Calculated properties

orthorhombic FeBa3O5 (space group Pnma)
functional: r2SCAN+U
maximum local magnetic moment: 3.01 Bohr magnetons
volume magnetization μ0M: 0.00 T
energy of the lowest non-ferromagnetic order relative to the ferromagnetic state: -3 meV per magnetic atom

BaMgCrF7 (space group P21/c)
functional: r2SCAN+U
remark: the magnetic order is undecided
maximum local magnetic moment: 2.37 Bohr magnetons
volume magnetization μ0M: 0.27 T
energy of the lowest non-ferromagnetic order relative to the ferromagnetic state: 0.0 meV per magnetic atom

tetragonal AlNi5Fe2 (space group I4/mmm)
functional: DFT-r2SCAN
maximum local magnetic moment: 2.96 Bohr magnetons
volume magnetization μ0M: 1.04 T
magnitude of the spin polarisation P at the Fermi energy: 37 %
energy of the lowest non-ferromagnetic order relative to the ferromagnetic state: 11 meV per magnetic atom

tetragonal spinel Mn2CuO4
functional: DFT-r2SCAN
maximum local magnetic moment: 2.98 Bohr magnetons
volume magnetization μ0M: 0.00 T
magnitude of the spin polarisation P at the Fermi energy: 0.00 %
energy of the lowest non-ferromagnetic order relative to the ferromagnetic state: -8 meV per magnetic atom

orthorhombic Sn4Co (space group Ccce)
functional: DFT-r2SCAN
remark: the magnetic order is undecided
maximum local magnetic moment: 0.50 Bohr magnetons
volume magnetization μ0M: 0.00 T
magnitude of the spin polarisation P at the Fermi energy: 0.00 %
energy of the lowest non-ferromagnetic order relative to the ferromagnetic state: -2 meV per magnetic atom

FeCoB2 (space group Pmc21)
functional: DFT-r2SCAN
remark: the magnetic order is undecided
maximum local magnetic moment: 1.76 Bohr magnetons
volume magnetization μ0M: 0.00 T
magnitude of the spin polarisation P at the Fermi energy: 0.00 %
energy of the lowest non-ferromagnetic order relative to the ferromagnetic state: -3 meV per magnetic atom

monoclinic Ru3Sr2O8 (space group C2/m)
functional: DFT-r2SCAN
maximum local magnetic moment: 1.06 Bohr magnetons
volume magnetization μ0M: 0.00 T
energy of the lowest non-ferromagnetic order relative to the ferromagnetic state: -75 meV per magnetic atom

CePd2Ge2 (space group I4/mmm)
functional: DFT-r2SCAN
maximum local magnetic moment: 0.96 Bohr magnetons
volume magnetization μ0M: 0.00 T
magnitude of the spin polarisation P at the Fermi energy: 0.00 %
energy of the lowest non-ferromagnetic order relative to the ferromagnetic state: -23 meV per magnetic atom
experimental value: ordered moment = 0.85 μB (ThCr2Si2-type tetragonal, powder, for Ce, 1.8 K, neutron diffraction)

Fe7Zn (space group P4/mmm)
functional: DFT-r2SCAN
maximum local magnetic moment: 2.82 Bohr magnetons
volume magnetization μ0M: 2.24 T
magnitude of the spin polarisation P at the Fermi energy: 54 %
energy of the lowest non-ferromagnetic order relative to the ferromagnetic state: 28 meV per magnetic atom

tetragonal CrPtO4 (space group I41md)
functional: DFT-HSE06
remark: the magnetic order is undecided
maximum local magnetic moment: 1.81 Bohr magnetons
volume magnetization μ0M: 0.39 T
energy of the lowest non-ferromagnetic order relative to the ferromagnetic state: 8 meV per magnetic atom

orthorhombic AlCuZr (space group Imma)
functional: DFT-r2SCAN
maximum local magnetic moment: 0.60 Bohr magnetons
volume magnetization μ0M: 0.25 T
magnitude of the spin polarisation P at the Fermi energy: 3 %
energy of the lowest non-ferromagnetic order relative to the ferromagnetic state: 28 meV per magnetic atom

orthorhombic Ni3Co2Th (space group Cmmm)
functional: DFT-r2SCAN
maximum local magnetic moment: 1.68 Bohr magnetons
volume magnetization μ0M: 0.48 T
magnitude of the spin polarisation P at the Fermi energy: 59 %
energy of the lowest non-ferromagnetic order relative to the ferromagnetic state: 19 meV per magnetic atom